With DFT-PBEsol, we obtain for CsRb2KS2 (P-4m2) (+3.6% uniaxial deformation along [100], cell otherwise fixed) a lowest zone-centre optic mode frequency (negative when imaginary) of 42.29 1/cm, an average high-frequency dielectric constant of 3.325 and a polarization-averaged long-wavelength refractive index of 1.823.

Calculations on V3S4Se2 (P3m1) with r2SCAN+D3(BJ) yield a magnetic moment per atom of 0.34 μ_B/atom.

Calculations on MgHgZn2S4 (R3m) (-1.2% equibiaxial strain in (0001)) with DFT (r2SCAN) (remark: without LO-TO splitting) yield a highest optical phonon frequency at Γ of 390 1/cm.

Calculations on VPtS3Te (P3m1) with DFT-PBEsol yield a magnetic moment per atom of 0.19 μ_B/atom.

Calculations on CaZn2In (P4/mmm) with DFT (r2SCAN) yield a lowest zone-centre optic mode frequency (negative when imaginary) of 42.43 1/cm.

With DFT (r2SCAN), we obtain for Pd2CuAl (Cmmm) a cell volume per atom of 13.6 Å³ per atom.

With r2SCAN+D3(BJ), we obtain for Rb2ZrCl6 (R-3) (+1.2% biaxial strain in the (11-20) plane) a lowest zone-centre optic mode frequency (negative when imaginary) of 14.82 1/cm.

With mBJ, we obtain for BaCdO2 (R-3m) a conduction-band effective mass of 0.38 mₑ.

With AM05, we obtain for Y3PdAg2 (C2/m) an electronic density of states near the Fermi level (within about 0.4 eV) of 0.741 states/eV per atom.

With PET-MAD-S 1.6 (machine-learned potential), we obtain for AgCu2PSe4 (I-42m) a cell volume per atom of 21.8 Å³ per atom.

With DFT (r2SCAN), we obtain for MgCd2WO6 (R3) (external pressure of 7.5 GPa) (remark: without LO-TO splitting) a highest optical phonon frequency at Γ of 857 1/cm.

With AM05, we obtain for V4C2AsSe (P-6m2) (remark: doubtful: it includes the strain energy of another functional's geometry) a formation enthalpy of -0.63 eV/atom.

Calculations on Au3ZnAl2 (P4/mmm) with DFT (LDA) yield an electronic density of states near the Fermi level (within about 0.2 eV) of 0.270 states/eV per atom.

Calculations on Hg2Zn2STe3 (Pm) with WC (remark: doubtful: it includes the strain energy of another functional's geometry) yield a formation enthalpy of -0.26 eV/atom.

With PET-OMat-S (machine-learned potential), we obtain for Mo4GeSn3 (P-43m) a cell volume per atom of 28.6 Å³ per atom.

Calculations on SrSiF6 (R-3) with DFT (r2SCAN) yield an εs of 4.1.

Measurements on unstrained CaGe2O5 (P1) find a volume of 11.28 Å³/atom (diffraction). Calculations on titanite-type CaGe2O5 (C2/c) (-3% uniaxial strain along [010]) with DFT-PBEsol yield a cell volume per atom of 11.3 Å³ per atom.

Calculations on MgCu2Se2 (R-3m) with HSE12s yield a computed lowest direct band-gap energy E_dir of 1.588 eV.

Calculations on Sc2HfNbGe2 (P-4m2) with LDA+SOC yield a computed band gap of 0.00 eV.

With DD-RSH-CAM, we obtain for Rb2CaCl2Br2 (I4/mmm) a computed band gap of 7.81 eV.

With DFT-PBEsol, we obtain for SrTaNO2 (P4mm) (remark: doubtful) an average high-frequency dielectric constant of 6.084 and a polarization-averaged long-wavelength refractive index of 2.466.

With N12-SX, we obtain for In4GaP4Sb (Imm2) (external pressure of 6 GPa) a computed lowest direct band-gap energy E_dir of 1.369 eV.

With MACE-MPA-0 (machine-learned potential), we obtain for Hg4MgSe4Te (Imm2) (remark: without LO-TO splitting) a highest optical phonon frequency at Γ of 251 1/cm.

With DFT (r2SCAN), we obtain for In3SbSe2 (I4/mmm) (remark: without LO-TO splitting) a highest optical phonon frequency at Γ of 153 1/cm.